crystal	symmetry	case	theory	volume per atom [Å³ per atom]	observed
C2SiTa	No. 6	biaxially strained by -1% in the (001) plane	MACE-MPA-0 (machine-learned potential)	12.1	-
ordered Ba0.5Sr0.5PbO3	No. 99	-	r²SCAN	15.6	-
BeBrCl	Pbam	-	PBE+D3(BJ)	24.5	-
AsGa3N2	No. 119	biaxially strained by -1.5% in the (100) plane	AM05	14.3	-
Cr2Fe3InO9	No. 63	-	PBE+U	11.3	-
Br6CdGe	No. 146	-	PBE+D3(BJ)	29.6	-
CaKO6TaZr	No. 216	-	PBEsol	13.3	-
8H-silicon carbide	-	uniaxially strained by -3% along [0001]	LDA	9.9	unstrained SiC (8-layer polytype, P63mc): volume 10.34 Å³/atom (diffraction)
NiW2	Fm-3m	-	PET-OMat-S (machine-learned potential)	16.0	-
IrNbO8Ru2	No. 35	uniaxially strained by +1% along [001]	SevenNet-l3i5 (machine-learned potential)	11.2	-
TiW	Cmmm	-	LDA	15.2	-
PtPdNi2Si4	Pm	-1.2% biaxial strain in the (100) plane	PBEsol	13.1	-